DFT results

Ba3Sc2Cu2O5S2 (space group I4/mmm) (-2.25% [001] uniaxial strain) was studied in evGW@r²SCAN, where its calculated band-gap energy equals 3.17 eV. In the lab, unstrained Ba3Sc2Cu2O5S2 (I4/mmm) shows a band gap of 3.24 eV (powder, diffuse reflectance).